Calculated properties

Crystal & Space group & Case & lab value & Method & Longitudinal speed of sound in a polycrystal [km/s] & Transverse speed of sound in a polycrystal [km/s] & Elastic Debye temperature [K] \\
\hline
cubic lutetium gallium nitride (Lu$_6$Ga$_2$N) & Fm$\bar{3}$m & - & - & MACE-MPA-0 (machine-learned potential) & 3.208 & 1.805 & 213.3 \\
Ga2Al2AsSb3 & Fmm2 & Amm2 order & - & PET-OMAD-S (machine-learned potential) & 4.426 & 2.507 & 276.0 \\
cubic LaAu$_4$Ag intermetallic & F$\bar{4}$3m & - & - & PET-OMat-S (machine-learned potential) & 3.021 & 1.185 & 145.4 \\
B2 neptunium monoselenide & - & - & - & MACE-MPA-0 (machine-learned potential) & 3.368 & 1.700 & 202.5 \\
MgZr3As & Pm-3m & - & - & MACE-MPA-0 (machine-learned potential) & 4.980 & 2.484 & 281.5 \\
cubic rubidium rhodium hydride (Rb$_3$RhH$_6$) & Fm$\bar{3}$m & - & - & PET-MAD-S 1.6 (machine-learned potential) & 3.694 & 2.218 & 288.5 \\
Y2AuCd & Fm-3m & - & - & PET-MAD-S 1.6 (machine-learned potential) & 3.565 & 1.790 & 206.2 \\
cubic trititanium aluminide & Pm$\bar{3}$n & - & Ti3Al (P63/mmc): Debye temperature = 495 K (polycrystal, calorimetric, specific heat) & DFT-PBEsol & 6.652 & 3.570 & 469.0 \\
copper & - & - & longitudinal speed of sound = 4759 m/s (293 K), transverse speed of sound = 2270 m/s, or 2.27 km/s (298 K, rolled), Debye temperature = 343 K (calorimetric, low temperature) & CHGNet 0.3.0 (machine-learned potential) & 4.879 & 1.867 & 276.7 \\
cubic calcium indium oxide (Ca$_6$In$_2$O) & Fm$\bar{3}$m & - & - & SevenNet-l3i5 (machine-learned potential) & 4.046 & 2.314 & 253.9 \\
cubic UPt$_4$Sn intermetallic & F$\bar{4}$3m & - & - & MACE-MPA-0 (machine-learned potential) & 3.770 & 1.690 & 214.5 \\
RuH3 & Pm-3m & on the lattice of FeH3 & - & MACE-MPA-0 (machine-learned potential) & 9.034 & 4.447 & 899.1 \\
cubic platinum ditelluride & Pa$\bar{3}$ & - & - & DFT (LDA) & 3.847 & 1.771 & 206.0 \\
cubic barium lead hafnium oxide (BaPbHf$_2$O$_6$) & Fm$\bar{3}$m & - & - & SevenNet-l3i5 (machine-learned potential) & 5.573 & 3.164 & 428.4 \\
Mg2GeO4 & Fd-3m & - & longitudinal speed of sound = 8.54 km/s (spinel, polycrystal), transverse speed of sound = 4.9 km/s (spinel, polycrystal) & SevenNet-0 (machine-learned potential) & 8.085 & 4.581 & 694.9 \\
cubic Ir$_3$Pb$_7$ intermetallic & Im$\bar{3}$m & - & - & SevenNet-l3i5 (machine-learned potential) & 2.676 & 1.099 & 127.3 \\